Simulation summary

- VAlGe2 [R3m], 10 GPa: DFT (PBEsol) (remark: doubtful) N(E) within ~0.2 eV of EF 0.644 states/eV per atom
- Co4NaSb12 [Im-3]: r2SCAN meta-GGA N(E) within ~0.4 eV of EF 0.364 states/eV per atom
- tetragonal calcium tungstate: PET-OMAD-S (machine-learned potential) V/N 12.8 Å^3/atom [observed: volume 13.03 Å³/atom (diffraction)]
- RuBiO3 [R3c], -0.8% isotropic strain within the (0001) plane: DFT (PBE) out-of-plane strain normal to (0001) 1.239 %
- NbTaCr2N2 [P4mm]: r2SCAN meta-GGA (remark: doubtful: it includes the strain energy of another functional's geometry) formation enthalpy -0.82 eV atom⁻¹
- AlScY2O6 [P-6m2]: MS2 electron effective mass 0.90 m_e
- MgCd7Se8 [P3m1]: PET-OMat-S (machine-learned potential) lowest ω_opt(Γ) (< 0 if imaginary) 17.85 cm^-1
- CdHgS2 [P3m1]: PBE0@PBE calculated smallest valence-to-conduction band gap at the same k-point 1.863 eV
- Al8CuPtIr2 [C222], under uniaxial strain of -1.2% in the [001] direction: RPBE (remark: doubtful: the average over energy may be far from the value at the Fermi level itself, and can even change the other way) N(E) within ~0.4 eV of EF 0.424 states/eV per atom
- SnGeSi5C5 [Cm], +2% isotropic strain within the (001) plane: GFN1-xTB (tight binding) calculated band gap 0.00 eV
- ScTlSe2 [R-3m], -2.4% uniaxial strain along [0001]: PET-OMat-S (machine-learned potential) (remark: without LO-TO splitting) highest Γ-point phonon frequency 251 cm^-1
- cadmium indium sulfide [Aem2]: r2SCAN meta-GGA configurational energy (I-4 ordering taken as zero) 15.04 meV per atom
- SnAl2SrO6 [R32], 7.5 GPa: DFT (PBEsol) V/N 10.0 Å^3/atom
- InSc2YN4 [Pmm2], +0.8% isotropic strain within the (001) plane: HSEsol calculated smallest valence-to-conduction band gap at the same k-point 1.762 eV
- Ti3HfSi2Ge2 [Pm], 3 GPa: LAK calculated band gap 0.00 eV
- In2AsP [P-4m2], -1.2% isotropic strain within the (001) plane: PET-OMAD-S (machine-learned potential) lowest ω_opt(Γ) (< 0 if imaginary) 57.56 cm^-1
- titanium dioxide [P42/nmc], 8 GPa: HSEsol calculated band gap 3.84 eV [observed: TiO2 (anatase, I41/amd) at ambient pressure: band gap 3.2 eV (bulk)]
- Hg5S2Se2Te [R3m]: PET-OMat-S+D3(BJ) (machine-learned potential) V/N 29.1 Å^3/atom
- Al2NiRh [P4/mmm], under uniaxial strain of +2.4% in the [001] direction: WC calculated band gap 0.00 eV
- NbZrCN [P4/mmm], +2.4% isotropic strain within the (001) plane: DFT (PBEsol) V/N 11.9 Å^3/atom
- NiAs-type SnIr, under uniaxial strain of +1.5% in the [1-100] direction: DFT (PBE) N(E) within ~0.2 eV of EF 0.420 states/eV per atom, average vF 7.321 10⁵ m/s, strain energy per atom 1.453 meV per atom, uniaxial normal stress (compression negative) 1.542 GPa
- AlNi2W [Fm-3m], 12 GPa: DFT (PBEsol) unit-cell parameter a 5.759 angstrom, crystal density 11.41 g cm⁻³, average nearest-neighbour interatomic distance 2.494 angstrom, d_min(W–first shell) 2.494 angstrom, distance from tungsten to the furthest atom in its first coordination sphere 2.494 angstrom, ΔV/V -4.564 %
- In6WO12 [R-3], -0.5% uniaxial strain along [1-100]: r2SCAN meta-GGA V/N 12.4 Å^3/atom [observed: unstrained In6WO12 (R-3): volume 12.19 Å³/atom (diffraction)]
- SnZr2N4 [Imma]: DFT (PBE) harmonic average of the effective mass of holes over crystal directions 0.562 m_e
- antimony telluride [R-3m], 4.5 GPa: SevenNet-0+D3(BJ) (machine-learned potential) isotropic shear modulus μ (Hill approximation) 16.27 GPa, polycrystalline Young's modulus (Hill) 45.46 GPa, C11 92.88 GPa, C12 50.92 GPa, C13 71.04 GPa, C33 103.4 GPa [observed: Sb2Te3 (R-3m) at ambient pressure: shear modulus 18 GPa (polycrystal, 300 K, resonant ultrasound), Young's modulus 45 GPa (polycrystal, 300 K, resonant ultrasound)]
- Cr2Nb2CN [P4mm], under uniaxial strain of -1.5% in the [100] direction: DFT (PBEsol) N(E) within ~0.2 eV of EF 0.393 states/eV per atom, strain energy per atom 3.645 meV per atom, uniaxial normal stress (compression negative) -7.031 GPa
- Pb3Mg2S4Se [Imm2], +2.25% [001]/[100] shear strain: DFT (PBEsol) strain energy per atom 1.429 meV per atom, tangential stress 0.811 GPa
- B4SbP3 [P-43m], +1% biaxial strain in the (110) plane: GLLB-SC calculated smallest valence-to-conduction band gap at the same k-point 1.277 eV
- PtTiSe2Te2, nanosheet, uniaxial strain of +1% parallel to the shortest primitive vector: r2SCAN meta-GGA (remark: doubtful) WF 4.42 eV
- FeNaK2F6 [Fm-3m]: PBE+U unit-cell parameter a 8.460 angstrom [observed: a = 8.323 Å (elpasolite, X-ray diffraction)]
- TlMn2S2 [I4/mmm]: rev-vdW-DF2 formation enthalpy -0.49 eV atom⁻¹
- Nb2Se5 [I4/mmm]: r2SCAN meta-GGA formation enthalpy -0.39 eV atom⁻¹